Compound  Space group  Case  Method  Computed band gap [eV]  measured
TaSrNO2  #25  -  DFT (r2SCAN)  1.3  TaSrNO2 (I4/mcm): optical gap = 2.1 eV (powder, diffuse reflectance onset)
bayerite H3AlO3  P21/c  -3% biaxial strain in the (100) plane, other dimensions held  PBEsol+D3(BJ)  5.8  -
niobium monophosphide (NbP)  #109  -  PW91  0.0  band gap = 0 eV (a metal, no gap)
Al5GaN6  #156  -  HSE06@PBE  4.2  -
Ba2BiTaO6  R-3  -  TPSS  2.6  Ba2BiTaO6 (R-3): band gap = 3.2 eV (film, 40 nm, optical absorption)
TiSi6C7  #160  +0.75% biaxial strain in the (0001) plane  DFT (r2SCAN)  1.2  -
Ge2STe  #8  -1% biaxial strain in the (100) plane  DFT (PBEsol)  0.4  -
RuMoWTiO8  Pm  -  DFT (PBEsol)  0.0  -
ilmenite sodium metabismuthate  #148  +3.6% shear strain between [11-20] and [1-100]  BLYP  1.2  unstrained NaBiO3 (R-3): band gap = 2.6 eV
Co3TaTi2  #8  -  WC  0.0  -
vacancy-ordered double perovskite cesium chlorostannate  -  -3% biaxial strain in the (110) plane  HSE06@PBE  3.9  unstrained Cs2SnCl6 (vacancy-ordered double perovskite, Fm-3m): band gap = 3.9 eV
SnTaS3Se  -  two-dimensional structure, +2% biaxial strain in its plane  rSCAN  0.0  -
Al3P2As  #156  -1.6% biaxial strain in the (0001) plane  HSE06@PBE  1.9  -
zirconium(IV) oxide (ZrO2)  #137  -  HSE06@PBE  6.1  band gap = 5.8 eV (tetragonal)
Mo2S3Se  #156  +2.4% shear strain between [11-20] and [0001]  HSE06@PBE  1.2  Mo2S3Se (alloy, P63/mmc): optical gap = 1.79 eV (1 layer, photoluminescence)
Al4YBN6  #156  at 12 GPa  revPBE  2.8  -
Zr3HfS8  #121  at 0.5 GPa  revPBE  0.9  -
Ti3Hf2N5  #12  +2.25% uniaxial strain along [001], other dimensions held  rSCAN  0.0  -
InNa5Se2S2  #4  +0.5% uniaxial strain along [001]  PBE0@PBE  3.4  -
Cd4HgZnS6  Cm  at 1 GPa  HSE06@PBE  1.7  -
Pt2CsSe3  #166  -  DFT (PBE)  1.0  -
NiPdGe2  #31  +2% uniaxial strain along [001], other dimensions held  LAK  0.0  -
ReVS4  -  two-dimensional structure  DFT (LDA)  1.4  -
aurous oxide in the cuprite structure  -  -  r²SCAN+D3(BJ)  0.2  -